Calculated properties

Q: What does PBEsol, with HSE06's band energies give for ZnAlSbTe in No. 160 (remark: not converged)?
A: The electron transport relaxation time τ$_{e}$ is 110 fs, the μ$_{e}$ (best axis, full e–ph matrix elements) is 1100 cm2/V·s, the basal-plane electron mobility (tetragonal, trigonal or hexagonal crystal) is 1100 cm2/V·s, the product of the electron mobility and the 3/2 power of the relative DOS effective mass is 76 cm2/V·s and the electron mobility μ$_{n}$ parallel to c (tetragonal, trigonal or hexagonal symmetry) is 1100 cm2/V·s.

Task: estimate the DFT-r2SCAN result for Hf$_{2}$CBi in No. 194.
Answer: mass per unit volume 13.23 g/cm^3, cohesive energy (E$_{coh}$) 6.32 eV/atom and D(E$_{F}$) 0.41 per eV per atom

Task: estimate the Meep, on r2SCAN result for BaNb$_{7}$O$_{9}$ in No. 123 (gap: HSE06).
Answer: mask-induced best-focus difference between two pitches 6.0 nm and image contrast of the mask's dense lines 97.7 %

Task: estimate the r2SCAN+rVV10 result for TaSbO$_{5}$ in No. 15.
Answer: theoretical E$_{g}$^dir 3.66 eV

Q: What does r2SCAN+rVV10 give for LaTh in P4/mmm?
A: The formation enthalpy is 0.06 eV/atom.

Q: What does DFT-HSE06 give for NaMn$_{2}$(PO$_{4}$)(P$_{2}$O$_{7}$) in No. 15?
A: The theoretical band gap is 2.95 eV.

Q: What does DFT-PBEsol give for HfTi4Bi4 in I4/m?
A: The rigidity modulus is 29 GPa and the modulus of elasticity is 77 GPa.

Task: estimate the DFT-r2SCAN result for LuMoO$_{4}$ in No. 15.
Answer: attenuation length at a wavelength of 30.4 nm from time-dependent DFT 7.5 nm, attenuation length at a wavelength of 58.4 nm from time-dependent DFT 8.8 nm, TDDFT reflectance at 30.4 nm 3.63 % and TDDFT reflectance at 58.4 nm 6.3 %

Q: What does Boltzmann equation in r2SCAN, with B's mass set to 70 give for YCrB$_{4}$ in No. 55 (temperature: 300, mass of: B, mass: 70.0)?
A: The mean relative phonon linewidth at room temperature (BTE, r2SCAN, one element's mass changed) is 0.16 %, the wave-like tunneling fraction of the lattice thermal conductivity at room temperature from the Boltzmann transport equation in r2SCAN with the mass of one element altered is 1.52 %, the four-phonon contribution to the total scattering rate of heat-carrying phonons at room temperature with one element's mass modified (BTE, r2SCAN) is 1.5 % and the phonon mean free path at 50% cumulative lattice thermal conductivity at room temperature (BTE, r2SCAN, one element's mass changed) is 70.2 nm.

Task: estimate the DFT-r2SCAN result for MgAlCrS$_{4}$ in No. 74.
Answer: formation enthalpy -1.32 eV/atom

Task: estimate the r2SCANh result for La$_{4}$Ti$_{5}$Te$_{3}$O$_{24}$ in No. 1.
Answer: formation enthalpy -2.86 eV/atom

In experiments on MoS2 (P63/mmc), the formation enthalpy is -276 kJ/mol.
Task: estimate the r2SCAN+rVV10 result for 3R-MoS2 in R3m.
Answer: formation enthalpy -1.00 eV/atom

Q: What does HSEsol give for Ba$_{2}$OTe in No. 129?
A: The total (electronic + ionic) dielectric constant is 15.3.

Task: estimate the harmonic phonons in HSE06 (as a correction to r2SCAN's) result for Ga$_{3}$VO$_{7}$ in No. 160.
Answer: HSE06 mean phonon frequency ⟨ω⟩ 402 1/cm, E$_{ZPE}$ from HSE06 phonons 74.7 meV/atom, lowest phonon frequency at cell-doubling wavevectors (HSE06, negative if imaginary) 64 1/cm, upper limit of the phonon spectrum calculated with HSE06 1074 1/cm, O mean force constant ⟨F⟩ from HSE06 274 N/m and O-projected mean phonon frequency ⟨ω⟩ from HSE06 466 1/cm

Task: estimate the r2SCAN+rVV10 result for Cu$_{3}$In$_{3}$O$_{8}$ in No. 2.
Answer: bulk modulus B$_{0}$ 113 GPa

Q: What does r2SCAN+rVV10 give for the PtTeCl$_{2}$(11-1) surface in No. 2?
A: The surface energy γ is 0.28 J m-2.